Simulation summary

HSE run on rutile TiO2 [P42/mnm], H on O's site (remark: further charges may be stable) finished: 0–0 transition energy for hole capture starting from charge state 0 = 3.06 eV, dFC (hole capture, initial charge state 0) = 0.96 eV, mean phonon energy ħω for hole capture at q = 0 = 85 meV, Huang–Rhys factor S (lower bound, hole capture, q = 0) = 11.3, classical activation barrier to radiationless hole capture at a centre of charge 0 = 1.15 eV, PL band maximum ħω_max for radiative capture of a VBM hole in charge state 0 = 2.10 eV
r²SCAN run on Sc2HfP3 [C2/m], (1 3 1) slab, top layer Sc2HfP3, then Sc2HfP3 finished: scalar surface stress ½ Tr f (positive if tensile) = 2.0 N/m
HSE run on vanadium pentoxide [Cmcm], Cl_O center, Wyck. 8f, x/a = 0, y/b = 0.04, z/c = 0.12 finished: (+/0) charge transition level above the VBM = 2.63 eV, (+/0) charge transition level below the CBM = 1.08 eV
r2SCAN+rVV10 run on BaLa2Te4 [Pnma], neutral Te vacancy, site 4c at 0.49 0.25 0.22, Te-rich finished: E_f = 3.58 eV
r2SCAN+rVV10 run on BaAu2S2 [I41/amd], (0 0 1) slab, top layer a half-occupied layer of BaS2, then 2 Au finished: calculated band gap at the surface = 1.55 eV
HSE run on MgO [Fm-3m], Sc on Mg's site next to interstitial H finished: net spin moment at charge +2 = 0 Bohr magnetons, net spin moment at charge 0 = 0 Bohr magnetons
r²SCAN run on Rh6Zn5Si [Immm], (0 0 1) slab, top layer Zn, then Rh2Zn finished: scalar surface stress ½ Tr f (positive if tensile) = 2.1 N/m
HSE run on monoclinic HfO2 [P21/c], S on O's site next to interstitial F (remark: S_O–F_i(+6) can rearrange into a lower defect; S_O–F_i(+6) may not be converged; S_O–F_i can rearrange into a lower defect; shallow levels aren't counted) finished: highest stable q = 6 e
r²SCAN run on titanium monosulfide [P-6m2] finished: volume per atom = 14.8 Å3/atom [experiment: TiS (R-3m): volume = 14.86 Å³/atom (diffraction)]
r2SCAN with HSE06 band edges run on Ca2Al2Hf2O9 [Pbcn], Mg on Al's site finished: (0/-) charge transition level above the VBM = 1.55 eV, (0/-) charge transition level below the CBM = 5.30 eV
HSE run on SnxGe1−xO2 (x = 0.381) [P42/mnm], random mixed crystal finished: calculated band gap = 3.14 eV
r2SCAN with HSE06 band edges run on WMoO6 [Amm2], interstitial H finished: (+/0) charge transition level above the VBM = 2.72 eV, (+/0) charge transition level below the CBM = 0.01 eV
r²SCAN run on MgZr2N [R-3m], (10-11) surface, ending in half a plane of Mg over Zr finished: WF = 3.50 eV
r²SCAN run on Er2Fe2Si2C [C2/m], (1 0 0) slab, top layer Er, then C finished: WF = 2.87 eV
r²SCAN run on Sc6Se2S [P21/c], (0 1 0) slab, top layer Sc, then S finished: WF = 3.06 eV
r²SCAN run on thallium pyrovanadate [P-3m1], (0001) slab, top layer Tl, then 3 O finished: calculated band gap at the surface = 2.66 eV
r²SCAN run on ScRhAs [P-62m], (10-10) surface, ending in half a plane of Rh over As finished: WF = 3.91 eV
r²SCAN run on PtGaO2 [R-3m], (10-11) slab, top layer a half-occupied layer of Pt, then O finished: surface energy σ = 2.03 J/m^2
r²SCAN run on ZnxMg1−xGeP2 (x = 0.5) [I-42d], random mixed crystal finished: volume per atom = 21.0 Å3/atom
HSE run on Ag2GaAlS4 [I-4], Si_Ga center finished: (+/0) charge transition level above the VBM = 2.66 eV, (+/0) charge transition level below the CBM = 0.04 eV
r2SCAN with HSE06 band edges run on Al3BC3 [P63cm], C_Al center, Wyckoff site 4b, x = 1/3, y = 2/3, z = 0.03 finished: 0–0 transition energy for hole capture starting from charge state 0 = 1.70 eV, dFC (hole capture, initial charge state 0) = 0.32 eV, mean phonon energy ħω for hole capture at q = 0 = 90 meV, Huang–Rhys factor S (lower bound, hole capture, q = 0) = 3.5, classical activation barrier to radiationless hole capture at a centre of charge 0 = 1.50 eV, PL band maximum ħω_max for radiative capture of a VBM hole in charge state 0 = 1.38 eV
r2SCAN+rVV10 run on PaOSCl [R3m] finished: exfoliation energy = 16.0 meV/Å², E_exf = 50 meV atom⁻¹, ΔV_vac across the monolayer = 0.09 eV
r²SCAN run on α-Al2O3 [R-3c], Hf on Al's site next to N on O's site finished: lowest energy found relative to the nearest-neighbour configuration for defects 3.22 Å apart in charge state 0 = 0.29 eV, lowest energy found relative to the nearest-neighbour configuration for defects 3.43 Å apart in charge state 0 = 0.34 eV, lowest energy found relative to the nearest-neighbour configuration for defects 3.56 Å apart in charge state 0 = 0.53 eV, lowest energy found relative to the nearest-neighbour configuration for defects 3.86 Å apart in charge state 0 = 0.55 eV, lowest energy found relative to the nearest-neighbour configuration for defects 4.16 Å apart in charge state 0 = 0.60 eV, lowest energy found relative to the nearest-neighbour configuration for defects 4.33 Å apart in charge state 0 = 0.60 eV
HSE run on silver dichromate [P-1], (0 1 0) slab, top layer a half-occupied layer of O, then O, from the bulk band edges finished: EA = 5.34 eV
r²SCAN run on Ho4NiGa12 [Im-3m], (1 0 0) slab, top layer a half-occupied layer of Ga, then Ho4Ga2 and, on the other side, top layer a half-occupied layer of Ga, then NiGa8 finished: averaged surface energy E_surf = 1.25 J/m^2, azimuthally averaged mean surface stress (tensile > 0) = 1.3 N/m
r2SCAN with HSE06 band edges run on Sr2PO3N [Pnma], V_N center finished: 0–0 transition energy for hole capture starting from charge state 0 = 4.10 eV, dFC (hole capture, initial charge state 0) = 1.28 eV, mean phonon energy ħω for hole capture at q = 0 = 51 meV, Huang–Rhys factor S (lower bound, hole capture, q = 0) = 25.2, classical activation barrier to radiationless hole capture at a centre of charge 0 = 1.54 eV, PL band maximum ħω_max for radiative capture of a VBM hole in charge state 0 = 2.81 eV
r²SCAN run on rock-salt ScSe [Fm-3m], dilute Al solute (remark: it replaces Se) finished: solution energy E_sol at solute saturation = 0.28 eV, volume change = 5.5 Å³ per solute atom
r2SCAN+rVV10 run on lanthanum iodide [Cmcm], (0 1 0) slab, top layer I, then 2 I finished: outward relaxation of surface I atoms relative to the slab center = 0.01 Å
r2SCAN+rVV10 with HSE06 band edges run on MgZnSe2 [R3m], Zn_Se center, 3a site at (0, 0, 0.13) finished: (2+/+) charge transition level above the VBM = 1.34 eV, (2+/+) charge transition level below the CBM = 1.43 eV, (+/0) charge transition level above the VBM = 1.75 eV, (+/0) charge transition level below the CBM = 1.02 eV, (0/-) charge transition level above the VBM = 2.42 eV, (0/-) charge transition level below the CBM = 0.35 eV
HSE run on GeNF [Cmc21], (0 1 0) slab, top layer F, then Ge, from the bulk band edges finished: EA = 5.30 eV
r2SCAN+rVV10 with HSE06 band edges run on SrCa8As6 [R-3], C on As's site finished: (+/0) charge transition level above the VBM = 0.21 eV, (+/0) charge transition level below the CBM = 1.84 eV, (0/-) charge transition level above the VBM = 0.94 eV, (0/-) charge transition level below the CBM = 1.11 eV
r²SCAN run on nowackiite (Cu6Zn3As4S12), (11-20) slab, top layer CuS, then ZnS, from the bulk band edges finished: EA = 3.85 eV